Computed values

We ran hybrid DFT (HSE06) on the (010) facet of Y$_{2}$Cu$_{2}$Ga [#15] (8.1 Å film) and found that its density of states N(E) averaged over approximately E$_{F}$ ± 0.2 eV is 0.611 states/eV per atom.
We ran HSE12s on the (10$\bar{1}$0) facet of WCoGe [#189] (15.6 Å film) (remark: doubtful: the cells may be in different spin or electronic states, so their differences needn't come from the stated change) and found that its density of states N(E) averaged over approximately E$_{F}$ ± 0.2 eV is 0.403 states/eV per atom, its spin polarization near E$_{F}$ is 9.23 % and its maximum site-projected spin moment is 2.179 Bohr magnetons.
We ran DFT-PBEsol on the (101) facet of Co$_{5}$Si [#123] (9.9 Å film) and found that its density of states N(E) averaged over approximately E$_{F}$ ± 0.2 eV is 0.963 states/eV per atom, its spin polarization near E$_{F}$ is -54.76 % and its maximum site-projected spin moment is 1.894 Bohr magnetons.
When Ba2IrO4 [I4/mmm] is calculated with DFT-PBEsol, the density of states N(E) averaged over approximately E$_{F}$ ± 0.2 eV is 0.512 states/eV per atom.
We ran vdW-DF3-opt1 on the (11$\bar{2}$0) facet of Ba$_{2}$IrNiZn$_{6}$ [#166] (13.2 Å film) and found that its density of states N(E) averaged over approximately E$_{F}$ ± 0.2 eV is 0.431 states/eV per atom.
When the (100) facet of vanadium trioxide [#12] (9.9 Å film) is calculated with hybrid DFT (HSE06), the density of states N(E) averaged over approximately E$_{F}$ ± 0.2 eV is 0.183 states/eV per atom.
When the (11$\bar{2}$0) facet of Ti$_{2}$InN [#160] (4.6 Å film) is calculated with HISS, the density of states N(E) averaged over approximately E$_{F}$ ± 0.2 eV is 0.236 states/eV per atom.
When Sr$_{3}$Mg$_{2}$ [#123] is calculated with BLYP, the density of states N(E) averaged over approximately E$_{F}$ ± 0.2 eV is 0.991 states/eV per atom.
When a (100) film of YPdAs (about 14 Å thick (on the ordered crystal's own axes), with Tb for the outermost Y) is calculated with DFT-PBEsol, the density of states N(E) averaged over approximately E$_{F}$ ± 0.2 eV is 0.762 states/eV per atom, the spin polarization near E$_{F}$ is -74.61 % and the maximum site-projected spin moment is 5.691 Bohr magnetons.
When the (010) facet of WNiAl [#65] (14.7 Å film) is calculated with DFT (r2SCAN), the density of states N(E) averaged over approximately E$_{F}$ ± 0.2 eV is 0.852 states/eV per atom.
When PrAgSb$_{2}$ [#129] is calculated with optB86b-vdW+U+SOC, the density of states N(E) averaged over approximately E$_{F}$ ± 0.2 eV is 0.279 states/eV per atom, the maximum site-projected spin moment is 1.889 Bohr magnetons and the largest magnitude of the atomic orbital moment μ$_{L}$ is 1.336 Bohr magnetons. As measured, it has an ordered moment of 2.95 μB (for Pr, give or take 0.1, at 1.4 K, by neutron diffraction, on a powder).
When the (100) facet of YRh$_{2}$GaSi [#129] (8.1 Å film) is calculated with HISS (remark: doubtful), the density of states N(E) averaged over approximately E$_{F}$ ± 0.2 eV is 0.364 states/eV per atom.
When the (100) surface of ZrNbGa [I4/mmm] (9.6 Å film) is calculated with DFT (LDA), the density of states N(E) averaged over approximately E$_{F}$ ± 0.2 eV is 1.077 states/eV per atom.
When a (100)-oriented film of MgLa$_{2}$Ga$_{2}$ (about 8 Å thick (on the ordered crystal's own axes), with Si for the outermost Ga) is calculated with vdW-DF-cx, the density of states N(E) averaged over approximately E$_{F}$ ± 0.2 eV is 0.806 states/eV per atom.
When the (100) facet of YZrAs [#129] (4.1 Å film) is calculated with MS0, the density of states N(E) averaged over approximately E$_{F}$ ± 0.2 eV is 1.669 states/eV per atom.
When the (010) facet of Ti$_{2}$VSi$_{3}$ [#38] (7.5 Å film) is calculated with DFT-PBEsol, the density of states N(E) averaged over approximately E$_{F}$ ± 0.2 eV is 0.725 states/eV per atom.